Simulation summary

La4SeS3O4 in Cm, at 2 GPa / r2SCAN meta-GGA / CBM effective mass 0.55 m_0
Ba2BiNbO6 in C2/m, monoclinic / r2SCAN meta-GGA / CBM effective mass 0.53 m_0
VMn2GaO6 in R3 / r2SCAN meta-GGA / theoretical density 5.364 g/cm³ / nearest-neighbor distance averaged over all atoms 1.936 angstrom / cell parameter a 5.062 angstrom / c lattice constant 13.67 angstrom / mean Mn-site bond distance (CN = 6) 2.051 angstrom
CuSO4 (copper sulphate) in I-4, tetragonal / MACE-MPA-0 (machine-learned potential) (remark: doubtful: it relaxed to a cell whose proportions differ from the given one's by over 8%) / formation energy from the elements -1.23 eV atom⁻¹; vs lab value: CuSO4 (orthorhombic, Pnma): formation enthalpy = -771.4 kJ/mol
Cu3Au-type NbIr3 / PBEsol+D3(BJ) / formation energy from the elements -0.63 eV atom⁻¹
C2ZnN2 in I-42d, tetragonal, at 8 GPa / HSE06+D3 / cell parameter a 8.560 angstrom / c lattice constant 7.402 angstrom / theoretical density 2.876 g/cm³ / nearest-neighbor distance averaged over all atoms 1.308 angstrom / minimum first-shell distance around N 1.153 angstrom / d_max from N to its first coordination shell 1.153 angstrom; vs lab value: C2ZnN2 (phase not stated) at ambient pressure: density = 1850 kg/m³ (298 K)
Sc2S3 (scandium sesquisulfide) in Fddd, orthorhombic, uniaxial [001] strain of +0.8% / LAK / theoretical direct gap E_g,dir 1.687 eV; vs lab value: unstrained Sc2S3 (Fddd): band gap = 2.53 eV (powder, diffuse reflection spectroscopy)
Pb4SSe2Te in Cccm, orthorhombic / mTASK (remark: doubtful) / hole effective mass m_h* harmonically averaged over directions 0.142 m_0